Calculated properties

HSE06@PBE run on (101̄0)-oriented F3 Lu1 surface in P3̄m1, #164, 13.4 Å thick layer finished: ionization potential (IP) = 11.22 eV
PW91 run on (001)-oriented B20 NiSi surface, 4.5 Å thick layer finished: work function φ = 4.65 eV [experiment: NiSi (Pnma): work function = 4.84 eV]
PBEsol run on Ba2 Bi1 Sb2 in C2/m, #12, neutral barium vacancy (V_Ba), 25-atom cell, chemical potentials of the pure elements finished: formation energy = 3.27 eV
r²SCAN run on Ag1 Al1 F6 K1 Rb1 in F4̄3m, #216, neutral potassium vacancy (V_K), 40-atom cell, chemical potentials of the pure elements (remark: doubtful: it includes the strain energy of another functional's geometry) finished: formation energy = 5.14 eV
PBE run on (112̄0)-oriented CuPt-ordered Ga₂PAs surface, 4.0 Å thick layer finished: CBM depth below vacuum = 3.66 eV
PBEsol run on Hf1 O4 Ti1 in I4₁/amd, #141 finished: calculated VBM–CBM gap = 3.69 eV [experiment: Hf1 O4 Ti1 (orthorhombic, Pbcn): optical gap = 3.42 eV (film, as deposited, indirect allowed transition, XPS Hf:Ti 0.48:0.52, optical absorption)]
vdW-DF-cx run on Mo1 Nb1 Se4 in Cm, #8, 2D slab, 1 monolayer finished: electronic DOS in a window of about ±0.2 eV centered on the Fermi energy = 0.662 states/eV per atom
PBEsol run on wurtzite MgTe in P6₃mc, #186 finished: atomic volume = 33.4 Å³/atom [experiment: volume = 32.42 Å³/atom (diffraction)]